Simulation summary

compound & space group & system & method & remark & result & measured \\
\hline
BiSc$_{5}$Se$_{2}$Te$_{7}$ & - & 2D form & LAK & doubtful & conduction band minimum below the vacuum level 4.79 eV & - \\
SnO$_{2}$ & - & 2D form & SevenNet-0 (machine-learned potential) & - & wavenumber of the lowest-lying optical phonon at the Brillouin zone centre (negative if imaginary) 355.5 cm-1 & - \\
GdN & #225 & - & r²SCAN+D3(BJ) & - & electronic DOS in a window of about ±0.2 eV centered on the Fermi energy 0.031 states/eV per atom; spin polarisation near the Fermi level 99.91 %; max. atomic spin moment m$_{s}$ 6.791 μB & GdN (Fm-3m): ordered moment 7 μB (film, 79.4 nm, for Gd, SQUID saturation magnetisation) \\
CdTe & P63/mmc & - & revTPSS & - & average band velocity magnitude at E$_{F}$ 4.429 10⁵ m/s & - \\
Ti$_{4}$C$_{3}$N & #166 & -1.5% biaxial strain parallel to (0001) & MACE-MPA-0 (machine-learned potential) & - & E$_{strain}$ 8.657 meV per atom; half-trace of the in-plane stress tensor (compression negative) -9.392 GPa & - \\
ZrReFe & #38 & - & PBE & - & max. atomic spin moment m$_{s}$ 1.940 μB & - \\
Au$_{2}$BiSbSe$_{4}$ & #9 & - & PBEsol & doubtful: it includes the strain energy of another functional's geometry & enthalpy of formation -0.08 eV per atom & - \\
C & - & sheet, -2.4% biaxial strain in its plane & LDA & - & wavenumber of the lowest-lying optical phonon at the Brillouin zone centre (negative if imaginary) 820.0 cm-1 & - \\
SnGeS$_{2}$ & #31 & 2 GPa & LDA & without LO-TO splitting & highest phonon wavenumber at q = 0 (without LO–TO splitting) 305 cm-1 & - \\
P$_{2}$Se$_{3}$ & - & 2D form & PBEsol & - & orientationally averaged effective hole mass (harmonic average) 0.645 m₀ & - \\
NaMgPt$_{4}$ & #174 & - & PBEsol & - & D$_{calc}$ 14.85 g/cm³; mean NN distance 2.755 Å; cell parameter a 4.801 Å; lattice parameter c 4.636 Å; ⟨d$_{NN}$⟩ (Na site, 12-fold coordination) 2.804 Å & - \\
InAuSb$_{2}$ & #115 & - & MACE-MPA-0 (machine-learned potential) & without LO-TO splitting & highest phonon wavenumber at q = 0 (without LO–TO splitting) 155 cm-1 & - \\
Ag2ZnSnH8 & P3m1 & - & r²SCAN & - & electronic DOS in a window of about ±0.4 eV centered on the Fermi energy 0.093 states/eV per atom & - \\
GeSc4Te7 & P-3m1 & - & PBEsol & - & orientationally averaged effective hole mass (harmonic average) 0.433 m₀ & - \\
TiTaW$_{2}$ & #164 & +2% [11$\bar{2}$0] uniaxial strain & PBEsol & - & average transverse strain -0.674 % & - \\
TiTa$_{2}$NbC$_{4}$ & #12 & - & r²SCAN & - & smallest first-neighbour distance of carbon 2.192 Å; longest C–neighbour distance in the first coordination sphere 2.249 Å & - \\